compound, symmetry, case, method, remark, result, expt.
CsNa7Br2, P4/mmm, (215) surface, r2SCAN+rVV10, -, work function 2.21 eV, -
TaNb3C4, Cmmm, -, PBEsol, -, magnetic moment 0.00 μB per atom, -
C13PSi12, I-4, -, r2SCAN, -, shear modulus 188 GPa; Young's modulus 443 GPa, -
RhCuSi, Pnma, (100) surface, r2SCAN, -, work function 4.65 eV, -
SrZn2Sb2, Pnma, temperature: 300, Boltzmann equation in r2SCAN+rVV10, -, "mean lattice thermal conductivity at 300 K by the Boltzmann equation in r2SCAN 1.03 W/(m K); lattice thermal conductivity in its worst direction at 300 K by the Boltzmann equation in r2SCAN 0.66 W/(m K); ratio of the best direction's lattice thermal conductivity to the worst's at 300 K by the Boltzmann equation in r2SCAN 2.52; mean width of the phonons, as a share of their frequency, at 300 K by the Boltzmann equation in r2SCAN 3.72 %; share of the lattice thermal conductivity that is tunnelling between modes at 300 K by the Boltzmann equation in r2SCAN 18.26 %", "SrZn2Sb2 (P-3m1): thermal conductivity 1.9 W/(m K) (polycrystal, 330 K, less the electrons' part)"
1T-S2Ta, -, -, "r2SCAN, for the best-conducting or the mean polarisation", above a zero of ε1 at 2.75 eV that is too damped to count, energy of the lowest plasmon for the best-conducting or the mean polarisation 21.78 eV, -
barium zirconium oxide BaZrO3, Pm-3m, -, r2SCANh, -, formation energy -3.62 eV per atom, "BaZrO3 (cubic perovskite, Pm-3m): formation enthalpy -1779 kJ/mol (powder, 298.15 K, bomb calorimetry)"
LiSc(TeO3)2, R3, -, r2SCAN+D4, -, shear modulus 22 GPa; Young's modulus 54 GPa, -